First-principles data

When α-CsCl in Pm-3m is calculated with GW (G0W0@PBE), the theoretical band gap is 7.47 eV. In experiments on it, the band gap is 8.3 eV.

When ordered HgSe<sub>0.4</sub>Te<sub>0.6</sub> in No. 160 ((001)-plane biaxial strain: +3%) is calculated with HSE06, the theoretical band gap is 0.20 eV.

When Li2LaBiS4 in C2/m is calculated with GW (G0W0@PBEsol), the theoretical band gap is 2.81 eV.

When beta-H<sub>2</sub>CdO<sub>2</sub> ((0001) in-plane biaxial strain of +1%, no out-of-plane cell relaxation) is calculated with HSE06@PBE, the theoretical band gap is 3.26 eV. As measured, H2CdO2 (P-3m1) has a band gap of 4.45 eV (nanostructure, 40 nm, optical absorption).

We ran HSE06@PBE on a free-standing 2D crystal of GeS (+1.5% uniaxial strain along the shortest lattice vector) and found that its theoretical band gap is 2.39 eV.

When GeSi3 in P-4m2 (+1.5% biaxial strain in the (100) plane) is calculated with GW (G0W0@PBEsol), the theoretical band gap is 0.69 eV.

When SnSi5Ge6 in P3m1 is calculated with PBE0, the theoretical band gap is 0.77 eV.

When PtMn<sub>3</sub>N in No. 115 ((001)-plane biaxial strain: -2.4%) is calculated with LDA, the theoretical band gap is 0.00 eV.

When LuTlPI in R3m (-1.2% biaxial strain in the (0001) plane) is calculated with HSE06@PBE, the theoretical band gap is 2.20 eV.

When ordered WS<sub>0.75</sub>Se<sub>1.25</sub> in No. 156 ((0001)-plane biaxial strain: -1.5%) is calculated with HSE06@PBE, the theoretical band gap is 1.17 eV.

When InGa2Al2N5 in Cm (+2.4% uniaxial strain along [001], other dimensions held) is calculated with LDA, the theoretical band gap is 1.47 eV.

We ran HSE06 on AlCl3 in C2/m and found that its theoretical band gap is 6.59 eV.

When Hf<sub>2</sub>PbBaO<sub>6</sub> in No. 123 ((001)-plane biaxial strain: +1.6%) is calculated with HSE06@PBE (remark: doubtful: the step to a band edge, which was taken from another method's bands, may not hold here), the theoretical band gap is 4.74 eV.

When RuNb<sub>3</sub>N<sub>4</sub> in No. 156 ((0001)-plane biaxial strain: +0.75%) is calculated with r2SCAN, the theoretical band gap is 0.00 eV.

When Sr2SeSO6 in Pm, no. 6 is calculated with HSE06@PBE, the theoretical band gap is 5.21 eV.

When wurtzite AlN in No. 186 ([11-20] axis strained uniaxially by -0.75%) is calculated with r²SCAN+D3(BJ), the theoretical band gap is 4.82 eV. Measurements on unstrained AlN (P63mc) find a band gap of 6.28 eV.

We ran GW (G0W0@PBE) on ZrSiO<sub>4</sub> in No. 216 and found that its theoretical band gap is 6.96 eV. In the lab, ZrSiO4 (phase not stated) shows a band gap of 6.5 eV (approximate).

When SiO2 in C2/c (-1.5% uniaxial strain along [010]) is calculated with HSE06, the theoretical band gap is 7.52 eV. In experiments on unstrained SiO2 (amorphous, fused silica), the band gap is 9.0 eV (298 K).

We ran HSE06@PBE on ordered MgS<sub>0.5</sub>Se<sub>0.5</sub> in No. 8 and found that its theoretical band gap is 3.82 eV.

When Al2TaPO8 in P2 is calculated with PBE, the theoretical band gap is 3.43 eV.

We ran PBE+D3(BJ) on ReMoS<sub>4</sub> in No. 187 (pressure: 4 GPa) and found that its theoretical band gap is 0.00 eV.

When Zn<sub>4</sub>CdMgS<sub>6</sub> in No. 160 is calculated with PBE, the theoretical band gap is 1.83 eV.

When TlCsClBr in No. 99 is calculated with GW (G0W0@LDA), the theoretical band gap is 4.85 eV.

When MoNb in No. 65 is calculated with TPSS, the theoretical band gap is 0.00 eV.

We ran GW (G0W0@PBE) on SiSe<sub>2</sub> in No. 72 and found that its theoretical band gap is 2.82 eV. As measured, SiSe2 (phase not stated) has a band gap of 2.4 eV.

When orthorhombic NaH<sub>2</sub>N ([001] axis strained uniaxially by +3%) is calculated with HSE06@PBE, the theoretical band gap is 3.29 eV.

We ran PW91 on ordered Si<sub>0.5</sub>Ge<sub>0.2</sub>Sn<sub>0.3</sub> in No. 8 and found that its theoretical band gap is 0.00 eV.

When ordered CrSe<sub>0.5</sub>Te<sub>0.5</sub> in No. 38 ((100)-plane biaxial strain: -2.25%) is calculated with LDA, the theoretical band gap is 0.00 eV.

We ran AM05 on CoMo<sub>2</sub> in No. 225 (pressure: 4.5 GPa) and found that its theoretical band gap is 0.00 eV.

When trigonal SbI<sub>3</sub> ((0001) in-plane biaxial strain of +3%, no out-of-plane cell relaxation) is calculated with HSE06@PBE, the theoretical band gap is 2.58 eV. In experiments on unstrained SbI3 (R-3), the band gap is 2.1 eV (single crystal, 295 K, optical absorption).

We ran HSE06+D3(BJ)-ATM on akimotoite (MgSiO<sub>3</sub>) in No. 148 ((0001)-plane biaxial strain: +1.5%) and found that its theoretical band gap is 7.59 eV. Measurements on unstrained MgSiO3 (enstatite, Pbca) find a band gap of 8.8 eV (300 K, normal-incidence specular reflectance).

When LiBaLuTeO6 in F-43m is calculated with HSE03, the theoretical band gap is 4.23 eV.